Relaxed structures from a DFT study of Al on Si's site in HfSiO4 (I41/amd)

They can include metastable forms and reference structures, such as a clean host or a free molecule. Learned potentials proposed many of the starting structures, and made any amorphous part.

A periodic cell (AlHf16O64Si15, charge +1, net moment 2 μB), relaxed in HSE06 with forces of up to 0.11 eV/Å left:
96
Lattice="6.5812 -6.5812 5.9708 6.5812 6.5812 5.9708 -6.5812 -6.5812 5.9708" pbc="T T T"
O -1.217 -1.619 2.647
O 1.209 -1.619 2.65
Si -0.006 -1.644 3.718
Hf 3.301 1.65 3.772
O 3.286 -2.857 4.145
O 3.307 -0.432 4.156
O 0.003 -2.848 4.804
O -0.043 -0.408 4.779
Hf 0.006 -4.944 5.226
Si 3.292 -1.647 5.221
O -2.09 -4.941 5.642
O 2.1 -4.941 5.649
O -4.53 -4.887 5.678
O 4.54 -4.883 5.671
O 2.103 1.647 5.721
O 4.519 1.651 5.66
O 4.505 -1.654 6.301
O 2.078 -1.635 6.295
Si -3.292 -4.929 6.732
Si 3.309 -4.929 6.729
Hf -0.01 -1.66 6.704
Hf 6.577 -1.534 6.68
Hf 6.579 4.929 6.673
Si 3.33 1.648 6.759
O 6.585 -6.207 6.978
O -0.009 -6.154 7.123
O -0.008 -3.736 7.115
O 6.593 -3.679 7.114
O 6.58 0.463 7.143
O 6.58 2.867 7.141
O -3.314 -6.145 7.799
O 3.316 -6.135 7.814
O -3.306 -3.718 7.805
O 3.312 -3.727 7.819
O 3.336 0.431 7.822
O 3.325 2.86 7.827
Hf -3.293 -8.222 8.209
Hf 3.289 -8.226 8.209
Al 6.723 -5.082 8.213
Si -0.029 -4.942 8.196
Hf 3.283 -1.639 8.211
Si 6.586 1.673 8.226
O -1.212 -8.224 8.622
O 1.213 -8.214 8.626
O -1.214 -1.683 8.595
O 1.215 -1.694 8.598
O 5.37 -1.67 8.605
O 7.781 -1.669 8.606
O 5.321 -4.956 9.314
O -1.221 -4.934 9.283
O 1.181 -4.934 9.278
O 5.379 1.652 9.305
O 7.797 1.652 9.299
O 7.854 -4.943 9.441
Si -0.002 -8.233 9.699
Hf 3.174 -4.93 9.74
Si -0.002 -1.683 9.663
Si 6.574 -1.664 9.691
Hf 3.306 1.655 9.719
Hf 9.869 1.655 9.695
O 3.29 -9.429 10.121
O 3.285 -6.998 10.125
O 3.302 -2.861 10.121
O 9.869 -2.848 10.122
O 3.279 -0.432 10.126
O 9.879 -0.422 10.122
O -0.001 -0.455 10.698
O -0.002 -9.437 10.778
O -0.003 -7 10.769
O -0.002 -2.874 10.761
O 6.536 -2.893 10.754
O 6.586 -0.453 10.769
Hf 0.004 -11.574 11.124
Si 3.285 -8.22 11.195
Hf -0.023 -4.918 11.195
Si 3.293 -1.645 11.199
Si 9.865 -1.637 11.196
Hf 6.639 -4.939 11.266
O 2.062 -4.93 11.619
O 4.501 -4.934 11.615
O 2.066 -8.225 12.266
O 4.494 -8.22 12.27
O 2.078 -1.661 12.265
O 4.504 -1.642 12.274
O 8.65 -1.646 12.271
O 11.075 -1.649 12.269
Si 3.295 -4.934 12.692
Hf 6.571 -1.645 12.695
O 6.597 -6.16 13.111
O 6.597 -3.729 13.116
O 3.271 -6.148 13.764
O 3.283 -3.724 13.769
Hf 3.294 -8.225 14.182
Si 6.59 -4.946 14.184
O 5.369 -4.95 15.247
O 7.808 -4.949 15.252

A periodic cell (AlHf16O64Si15, charge +1, net moment 2 μB), relaxed in DD-RSH-CAM with forces of up to 0.17 eV/Å left:
96
Lattice="6.5812 -6.5812 5.9708 6.5812 6.5812 5.9708 -6.5812 -6.5812 5.9708" pbc="T T T"
O -1.21 -1.61 2.649
O 1.201 -1.615 2.654
Si -0.007 -1.639 3.721
Hf 3.305 1.649 3.776
O 3.287 -2.85 4.147
O 3.309 -0.439 4.159
O 0.002 -2.838 4.803
O -0.042 -0.413 4.78
Hf 0.005 -4.944 5.228
Si 3.294 -1.647 5.222
O -2.1 -4.939 5.644
O 2.104 -4.938 5.647
O -4.527 -4.89 5.677
O 4.532 -4.893 5.669
O 2.113 1.649 5.728
O 4.515 1.651 5.665
O 4.501 -1.651 6.3
O 2.087 -1.637 6.294
Si -3.296 -4.929 6.729
Si 3.308 -4.931 6.726
Hf -0.011 -1.661 6.701
Hf 6.577 -1.515 6.682
Hf 6.578 4.927 6.67
Si 3.333 1.649 6.763
O 6.596 -6.204 6.967
O -0.011 -6.147 7.127
O -0.011 -3.742 7.115
O 6.607 -3.687 7.135
O 6.578 0.475 7.144
O 6.579 2.864 7.144
O -3.32 -6.138 7.796
O 3.3 -6.131 7.808
O -3.32 -3.725 7.802
O 3.313 -3.735 7.814
O 3.337 0.439 7.824
O 3.328 2.854 7.829
Hf -3.293 -8.221 8.21
Hf 3.288 -8.224 8.21
Al 6.756 -5.113 8.213
Si -0.029 -4.941 8.194
Hf 3.286 -1.64 8.21
Si 6.585 1.678 8.227
O -1.205 -8.227 8.626
O 1.203 -8.217 8.629
O -1.208 -1.685 8.593
O 1.206 -1.694 8.597
O 5.379 -1.668 8.607
O 7.775 -1.655 8.61
O 5.329 -4.969 9.292
O -1.214 -4.933 9.279
O 1.172 -4.932 9.278
O 5.387 1.654 9.306
O 7.789 1.655 9.297
O 7.855 -4.953 9.453
Si -0.003 -8.237 9.703
Hf 3.16 -4.931 9.737
Si -0.003 -1.686 9.658
Si 6.576 -1.663 9.693
Hf 3.307 1.655 9.721
Hf 9.867 1.655 9.697
O 3.289 -9.42 10.123
O 3.28 -7.004 10.127
O 3.297 -2.855 10.122
O 9.869 -2.841 10.125
O 3.28 -0.441 10.127
O 9.877 -0.43 10.121
O -0.003 -0.465 10.691
O -0.003 -9.43 10.785
O -0.005 -7.006 10.768
O -0.004 -2.868 10.756
O 6.542 -2.885 10.753
O 6.584 -0.459 10.771
Hf 0 -11.586 11.109
Si 3.282 -8.218 11.196
Hf -0.023 -4.915 11.196
Si 3.292 -1.647 11.199
Si 9.865 -1.637 11.196
Hf 6.649 -4.937 11.277
O 2.068 -4.929 11.619
O 4.494 -4.933 11.611
O 2.069 -8.219 12.266
O 4.484 -8.221 12.268
O 2.084 -1.663 12.263
O 4.496 -1.643 12.274
O 8.657 -1.647 12.27
O 11.069 -1.647 12.267
Si 3.296 -4.932 12.689
Hf 6.572 -1.643 12.695
O 6.598 -6.152 13.112
O 6.597 -3.736 13.118
O 3.277 -6.139 13.762
O 3.287 -3.731 13.767
Hf 3.29 -8.225 14.181
Si 6.591 -4.946 14.183
O 5.376 -4.951 15.243
O 7.8 -4.951 15.249
